First-principles data

Ba2LaRuO6 (R-3) | optPBE-vdW | total magnetic moment per atom: 0.30 μB per atom
Pt5Cu3 (P4/mmm) | EAM (force field) | mean atomic volume: 13.4 Å³/atom
BiTaS4 (P2/m) | LDA | bulk modulus B_0: 45 GPa
MnRh2WO8 (Cmmm) | OFR2 | near-Fermi-level density of states (DOS, window half-width ≈ 0.4 eV): 0.408 states/eV per atom | DOS spin polarization near E_F: 20.92 % | largest on-site spin moment: 2.803 Bohr magnetons
ZrAgSn (P-62m), on the lattice of ZrAgAl | r2SCAN | mean NN distance: 2.650 Å | average of the 12 shortest interatomic distances from the Sn site: 2.982 Å
Cu2CoGeTe4 (I-42m) | PET-OMat-S (machine-learned potential) (remark: not the ground state) | G_VRH: 13.82 GPa | Hill-averaged Young's modulus: 36.91 GPa | stiffness matrix element C11: 51.64 GPa | stiffness matrix element C12: 33.58 GPa | stiffness matrix element C13: 30.28 GPa | stiffness matrix element C33: 45.38 GPa
FeCoNi (Pnma) | r2SCAN | near-Fermi-level density of states (DOS, window half-width ≈ 0.4 eV): 0.929 states/eV per atom | DOS spin polarization near E_F: -69.26 % | largest on-site spin moment: 2.938 Bohr magnetons
carbon dioxide (P42/mnm), at 2 GPa | r²SCAN+D3(BJ) (remark: without LO-TO splitting) | highest optical phonon frequency at Γ: 2375 cm⁻¹ [observed: CO2 (alpha-CO2 (cubic), Pa-3): highest zone-centre phonon = 2344 cm⁻¹ (film, 65 K, infrared transmission spectroscopy)]
Ba3SrAu2O (C2/m) | r2SCAN | a-axis length: 7.295 Å | unit-cell edge length b: 16.90 Å | c: 4.985 Å | calculated density: 6.728 g/cm³ | mean NN distance: 2.878 Å | β (conventional cell): 133.1 deg
Au2CoGeS4 (Pmn21) | PET-OMat-S (machine-learned potential) (remark: not the ground state; doubtful: it relaxed to a cell whose proportions differ from the given one's by over 8%) | bulk modulus B_0: 14 GPa
CuCr5Se8 (F-43m) | r2SCAN | mean atomic volume: 20.6 Å³/atom
MnPd4 (P-1), -0.5% uniaxial strain along [010] | PET-OMat-S (machine-learned potential) | mean atomic volume: 15.2 Å³/atom
CuRhF6 (R-3) | PBEsol | total magnetic moment per atom: 0.25 μB per atom
ordered Hf0.5Ti0.5PdGe2 (P4mm), on the lattice of HfTiNi2Ge4 | HSE06 | theoretical band gap: 0.00 eV
VAu5Ag2 (I4/mmm) | HSE06 (remark: doubtful: it includes the strain energy of another functional's geometry) | formation energy: -0.10 eV atom⁻¹
ordered CoS0.25Se0.75 (Pmn21) | LDA | near-Fermi-level density of states (DOS, window half-width ≈ 0.4 eV): 0.751 states/eV per atom
cesium hexaiodotellurate(IV) (Fm-3m) | PET-MAD-S 1.6 (machine-learned potential) | formation energy: -1.12 eV atom⁻¹
ZrPt3Se5Te3 (P3m1) | HSEsol | theoretical band gap: 0.00 eV
YWN3 (R3c) | DD-RSH-CAM | theoretical E_g^dir: 2.384 eV
cubic double perovskite Sr2WCdO6 (Fm-3m) | r2SCAN | formation energy: -2.57 eV atom⁻¹
NaMgSb (P4/nmm), -2% uniaxial strain along [110] | PBEsol | a-axis length: 4.587 Å | c: 7.649 Å | calculated density: 3.490 g/cm³ | mean NN distance: 2.979 Å | distance from sodium to the closest atom in its first coordination shell: 3.168 Å | longest Na–X distance (X = first-shell neighbor): 3.950 Å [observed: unstrained NaMgSb (P4/nmm): a = 4.653 Å]
YRuIn5 (P4/mmm) | r2SCAN | near-Fermi-level density of states (DOS, window half-width ≈ 0.2 eV): 0.381 states/eV per atom
VPt3Zn2 (P4/mmm), -1.6% biaxial strain in the (001) plane | SevenNet-l3i5 (machine-learned potential) | mean atomic volume: 14.4 Å³/atom
Ti2Mo5Co (Pmmm) | PBEsol | total magnetic moment per atom: 0.10 μB per atom
KAsS3 (Immm) | PBEsol | m_e*: 0.58 m₀
Fe5Pt3 (I4/mmm), on the lattice of Fe5Co3 | MACE-MPA-0 (machine-learned potential) | stiffness matrix element C11: 564.0 GPa | stiffness matrix element C12: 114.6 GPa | stiffness matrix element C13: 371.3 GPa | stiffness matrix element C33: 330.9 GPa | stiffness matrix element C44: 195.7 GPa
rock-salt caesium fluoride (Fm-3m) | LDA (VWN) | theoretical E_g^dir: 5.534 eV
CrPSiO (Pmc21), spins up-down-up-down | optPBE-vdW | total magnetic moment per atom: 0.00 μB per atom
HfSi5C3Ge3 (P3m1) | PET-MAD-S 1.6 (machine-learned potential) | mean atomic volume: 15.1 Å³/atom
ordered TiRhMg0.5Zn0.5 (C2/m) | PBEsol | formation energy: -0.49 eV atom⁻¹
bcc elemental tantalum | rev-vdW-DF2 | theoretical band gap: 0.00 eV [observed: band gap = 0 eV (a metal, no gap)]
Sc4P3S (Cmmm), +0.8% biaxial strain in the (100) plane | TM | near-Fermi-level density of states (DOS, window half-width ≈ 0.2 eV): 0.220 states/eV per atom